DFT results

With HSE06, we obtain for perovskite barium tin oxide a volume of 14 Å³ per atom. As measured, it has a volume of 13.87 Å³/atom (diffraction).
Calculations on AcHgO6I [P312, no. 149] with r²SCAN yield a volume of 16 Å³ per atom.
With PBEsol, we obtain for Y4CSeS2 [P2/m, no. 10] a volume of 20 Å³ per atom.
With LDA, we obtain for AlTe [R3m] a volume of 30 Å³ per atom.
With PET-OMat-S (machine-learned potential), we obtain for TiGa2Al [I4/mmm, no. 139] a volume of 16 Å³ per atom.
Calculations on 10H-silicon carbide [P3m1, no. 156] (-0.5% biaxial strain parallel to (10-10)) with PBEsol yield a volume of 10 Å³ per atom. In experiments on unstrained SiC (P3m1), the volume is 10.34 Å³/atom (diffraction).
With PBEsol, we obtain for B2PSb [R3m, no. 160] (uniaxially strained by -1% along [11-20]) a volume of 15 Å³ per atom.
Calculations on M-yttrium tantalate [C2/c, no. 15] with rev-vdW-DF2 yield a volume of 12 Å³ per atom. Experiment gives YTaO4 (P2/c) a volume of 12.22 Å³/atom (diffraction).
With PBEsol, we obtain for HfZrTi2Ni4Ge4 [Pm, no. 6] a volume of 15 Å³ per atom.
With optB88-vdW, we obtain for Co3NiSi8 [Pm-3m, no. 221] (+1.5% biaxial strain parallel to (110)) a volume of 13 Å³ per atom.
With r²SCAN, we obtain for Sr2Mg2Au2SiGe3 [C2, no. 5] a volume of 21 Å³ per atom.
Calculations on In2TeS [Pmn21, no. 31] with PET-MAD-S 1.6 (machine-learned potential) (remark: doubtful: it relaxed to a cell whose proportions differ from the given one's by over 8%) yield a volume of 29 Å³ per atom.